First-principles data

| Crystal | Space group | Functional | Formation enthalpy [eV/atom] | measured |
|---|---|---|---|---|
| pyrite-type GeN<sub>2</sub> | - | r2SCAN+rVV10 | 0.09 | - |
| Ba2Ga2O5 | Pbca | r2SCAN | -2.54 | - |
| Si2ON2 | Cmc21 | r2SCAN+rVV10 | -1.87 | formation enthalpy -888 kJ/mol (powder, 298.15 K, Knudsen-cell mass spectrometry) |
| Ba<sub>5</sub>Bi<sub>2</sub>O<sub>2</sub> (barium bismuth oxide) | P4/mmm | r2SCAN | -1.90 | - |